Calculated properties

When La10Se9S10 (P-4) is calculated with r2SCAN, the density is 5.55 g/cm³, the energy above competing phases is -3 meV/atom and the cohesive energy is 5.33 eV/atom. We ran Boltzmann equation in PET-MAD, on a structure that the potential relaxed and DFT didn't on CdP2 (Pna21) (temperature: 300) and found that its share of the lattice thermal conductivity that is tunnelling between modes at 300 K by the Boltzmann equation in a learned potential is 1.00 %, its share of the heat-carrying phonons' scattering that is by four-phonon collisions at 300 K by the Boltzmann equation in a learned potential is 7.0 %, its free path beyond which half of the heat is carried at 300 K by the Boltzmann equation in a learned potential is 211.6 nm, its lattice thermal conductivity along a at 300 K by the Boltzmann equation in a learned potential is 7.10 W/(m K), its lattice thermal conductivity along b at 300 K by the Boltzmann equation in a learned potential is 7.25 W/(m K) and its lattice thermal conductivity along c at 300 K by the Boltzmann equation in a learned potential is 8.15 W/(m K). Measurements on CdP2 (P43212) find a thermal conductivity of 15 W/(m K) (single crystal, 300 K). When Cu2HgSiTe2S2 (C2) is calculated with Boltzmann equation in r2SCAN, the mean lattice thermal conductivity at 300 K by the Boltzmann equation in r2SCAN is 1.39 W/(m K), the lattice thermal conductivity in its worst direction at 300 K by the Boltzmann equation in r2SCAN is 1.07 W/(m K), the ratio of the best direction's lattice thermal conductivity to the worst's at 300 K by the Boltzmann equation in r2SCAN is 1.48, the mean width of the phonons, as a share of their frequency, at 300 K by the Boltzmann equation in r2SCAN is 3.30 % and the share of the lattice thermal conductivity that is tunnelling between modes at 300 K by the Boltzmann equation in r2SCAN is 5.08 %. When RhCr2NaO8 (C2/m, no. 12) is calculated with r2SCAN+U with independent particles and r2SCAN+U's gap, where absorption reaches 1 per μm (remark: by direct transitions alone, 0.27 eV above the indirect gap), the photon energy at which absorption reaches 1 per μm is 1.21 eV. We ran r2SCAN+rVV10 on ZnCdHg (C2/c, no. 15) and found that its plasma frequency along a is 6.20 eV, its plasma frequency along b is 7.19 eV, its plasma frequency along c is 6.89 eV and its highest plasma frequency of any direction is 7.19 eV. When Sn3Ba2O8 (C2/m, no. 12) is calculated with r2SCAN, the volume is 16.2 Å³ per atom. When Y5Ge2O12 (C2/m, no. 12) is calculated with r2SCAN, the energy of formation is -3.15 eV per atom. We ran phonons at Γ and the response to a field (r2SCAN+rVV10) on Au2SbAsTe2 (P21, no. 4) and found that its static permittivity, as AMSET was given it is 21.7 and its polar phonon's effective energy is 12 meV.